First-principles data

When tetragonal MgPbO2 (P4/nmm, No. 129) is calculated with HSE06@PBE, the calculated energy band gap is 2.85 eV.

We ran rev-vdW-DF2 on Pt4S4Se3Te (P1) and found that its near-Fermi-level density of states (DOS, window half-width ≈ 0.4 eV) is 0.221 states/eV per atom.

When L10 iron platinum is calculated with GGA-PBE, the near-Fermi-level density of states (DOS, window half-width ≈ 0.2 eV) is 0.623 states/eV per atom, the average electron speed at the Fermi level is 5.312 10⁵ m/s, the DOS spin polarization near EF is -35.64 % and the max. atomic spin moment ms is 2.899 μB. Experimentally, it has an ordered moment of 2.8 μB (for Fe, by neutron diffraction, on a bulk sample).

We ran SevenNet-l3i5 (machine-learned potential) on monoclinic Ta3Ge4Si2(001) (C2, No. 5) (6.7 Å thick) and found that its surface energy σ is 1.62 J/m^2.

When trigonal ordered Cd0.5Hg0.5S0.5Se0.5(11-20) (P3m1, No. 156) (6.5 Å thick) is calculated with PET-OMAD-S (machine-learned potential), the surface energy σ is 0.26 J/m^2.

We ran r2SCAN0 on In2ScAlN4 (P2/m) and found that its calculated energy band gap is 2.92 eV.

When the (010) surface of SnGeSi4 (Imm2) (8.1 Å film, hydrogen-capped) is calculated with PET-OMat-S (machine-learned potential), the E_surf with the bulk solid and H2 molecules as reference states is 0.117 J/m^2.

When SiGe (R-3m) is calculated with PBE0@PBE, the calculated Eg (direct) is 1.959 eV.